optPBE-vdW run on Au2MnZrSe4 [Fmm2] finished: magnetic moment per atom = 0.0 μB/atom
r2SCAN run on CoNiO3 [R-3] finished: magnetic moment per atom = 0.2 μB/atom
r2SCAN run on HgMn3STe3 [C2] finished: magnetic moment per atom = 0.0 μB/atom
PBE0 run on cubic MnZrF6 [Fm-3m], -1% biaxial strain in the (001) plane finished: magnetic moment per atom = 0.6 μB/atom
LDA run on orthorhombic MnPd5 [Cmmm, #65] finished: magnetic moment per atom = 0.8 μB/atom
vdW-DF-C09 run on MnCo2Al [Fm-3m] finished: magnetic moment per atom = 1.0 μB/atom [expt.: saturation moment per atom = 1.018 μB]
LAK run on orthorhombic Li3CoO4 [Cmmm, #65], in the Li3IrO4 lattice finished: magnetic moment per atom = 0.3 μB/atom
LDA (VWN) run on tetragonal NiPt2 [I4/mmm, #139] finished: magnetic moment per atom = 0.4 μB/atom
rMS-RPBEl run on tetragonal MnFe2ZnN [P4/mmm, #123], (110) biaxial strain, ε_∥ = +2%, ε_⊥ = 0 finished: magnetic moment per atom = 1.6 μB/atom
PBEsol+SOC run on MnIr2 [Cmmm], +3.6% uniaxial strain along [010] finished: magnetic moment per atom = 0.8 μB/atom
LDA+SOC run on tetragonal MnGaGe [P4/nmm, #129], uniaxial strain ε = -0.8% along [100] finished: magnetic moment per atom = 0.7 μB/atom [expt.: unstrained MnGaGe (P4/nmm): saturation moment per atom = 0.5533 μB (4.2 K, saturation magnetization)]
r2SCAN run on tetragonal MnCo2FeN [P4/mmm, #123] finished: magnetic moment per atom = 1.9 μB/atom
rVV10 run on trigonal Pt3VSe2Te6 [P3m1, #156] finished: magnetic moment per atom = 0.1 μB/atom
PBEsol run on B2 MnPd [Pm-3m, #221], strained +1.8% in shear between [110] and [001] (remark: not the ground state) finished: magnetic moment per atom = 2.2 μB/atom
r2SCAN run on trigonal RuSeF [P3m1, #156], in the RuSF lattice finished: magnetic moment per atom = 0.3 μB/atom
r2SCAN run on monoclinic V4TiO8 [C2/m, #12] (remark: not the ground state) finished: magnetic moment per atom = 0.6 μB/atom